We ran r2SCAN meta-GGA on Mn1 O5 Pb1 Ta1 (Pbam, no. 55) and found that its volume is 13.3 Å³ per atom.
When Al3 B1 C1 (Pnma, no. 62) is calculated with HSEsol, the volume is 11.9 Å³ per atom.
When Lu5Y5Pt8Cu2Sn2Sb8 (I-4) is calculated with r2SCAN meta-GGA, the volume is 23.1 Å³ per atom.
We ran r2SCAN+rVV10 on In2GaAlSiTe4 (P1) and found that its volume is 31.2 Å³ per atom.
We ran r2SCAN meta-GGA on La4 O15 Ra1 Ti4 (P-3c1, no. 165) and found that its volume is 12.5 Å³ per atom.
We ran r2SCAN meta-GGA on Rb2Si2O5 (P-43m) and found that its volume is 18.2 Å³ per atom.
We ran r2SCAN meta-GGA on hexaindium heptasulfide (Pmmn, no. 59) and found that its volume is 32.3 Å³ per atom. When In6S7 (P21/m) is measured, the volume is 22.86 Å³/atom (diffraction).
We ran r2SCAN meta-GGA on Cs6 Hf1 O8 Rb2 Sn1 (P1, no. 1) and found that its volume is 25.3 Å³ per atom.
We ran r2SCAN+rVV10 on F8 N1 O1 Sb1 (P1, no. 1) (nonmagnetic calculation) and found that its volume is 12.7 Å³ per atom.
When Al3 As1 K1 Li2 P3 (Imm2, no. 44) is calculated with r2SCAN+rVV10, the volume is 20.0 Å³ per atom.
We ran DFT (PBEsol) on Mg1 Ni1 O6 Pr2 (P21/c, no. 14) and found that its volume is 11.2 Å³ per atom.
When Bi3 In1 (P4/nmm, no. 129) is calculated with r2SCAN+rVV10, the volume is 34.7 Å³ per atom.
When C4 Pa1 Th3 (C2/m, no. 12) is calculated with DFT (PBEsol), the volume is 17.9 Å³ per atom.
We ran r2SCAN meta-GGA on Hf(CN2)2 (Pbcn) and found that its volume is 16.1 Å³ per atom.
When aluminum orthovanadate (Imma, no. 74) is calculated with r2SCAN meta-GGA, the volume is 9.5 Å³ per atom.
We ran r2SCAN meta-GGA on Fe1 Ge3 Mn4 (P-31m, no. 162) and found that its volume is 13.9 Å³ per atom.
When Cu4 Hf1 Sc1 (P4/mmm, no. 123) is calculated with DFT (PBEsol), the volume is 14.6 Å³ per atom.
When Sc2Os3Al (P63/mmc) is calculated with r2SCAN meta-GGA, the volume is 16.5 Å³ per atom.
When Ba2 In1 O6 Sb1 (Fm-3m, no. 225) is calculated with HSE06 hybrid DFT, the volume is 14.2 Å³ per atom.
We ran r2SCAN meta-GGA on Al1 Lu1 O6 Te1 (P312, no. 149) and found that its volume is 11.5 Å³ per atom.
When Cd3 Cu6 S12 Sb4 (R3, no. 146) is calculated with HSE06 hybrid DFT, the volume is 22.1 Å³ per atom.
When Ca6 N14 Ta5 Ti3 (P2/m, no. 10) is calculated with r2SCAN meta-GGA, the volume is 11.6 Å³ per atom.
We ran HSE06 hybrid DFT on As1 P7 (P1, no. 1) and found that its volume is 19.8 Å³ per atom.
We ran r2SCAN+rVV10 on Ba2 Fe1 S5 Sb1 (Pnma, no. 62) and found that its volume is 26.5 Å³ per atom. When Ba2 Fe1 S5 Sb1 (Pnma) is measured, the volume is 26.59 Å³/atom (293 K, diffraction).
When As3 S1 Sc4 (Cmmm, no. 65) is calculated with r2SCAN meta-GGA, the volume is 19.8 Å³ per atom.
When copper iron diselenide (P-4m2, no. 115) is calculated with r2SCAN meta-GGA, the volume is 21.1 Å³ per atom. Experiment gives CuFeSe2 (P-42c) a volume of 21.12 Å³/atom (diffraction).
When Nb3 Sb2 Ti3 (R32, no. 155) is calculated with r2SCAN+rVV10, the volume is 17.8 Å³ per atom.
We ran r2SCAN meta-GGA on calcium tungsten oxide (C2/m, no. 12) and found that its volume is 16.8 Å³ per atom. In experiments on CaWO4 (I41/a), the volume is 13.02 Å³/atom (298 K, diffraction).
We ran r2SCAN meta-GGA on As2 Ge1 Si1 Ta2 (P-4m2, no. 115) and found that its volume is 16.5 Å³ per atom.
We ran r2SCAN+rVV10 on Bi1 Lu1 Se2 (R-3m, no. 166) and found that its volume is 29.3 Å³ per atom.
We ran r2SCAN meta-GGA on Al1 B2 Cr2 (Cmmm, no. 65) and found that its volume is 9.4 Å³ per atom.
We ran r2SCAN+rVV10 on C1 La2 N2 Ru1 (Immm, no. 71) and found that its volume is 15.6 Å³ per atom.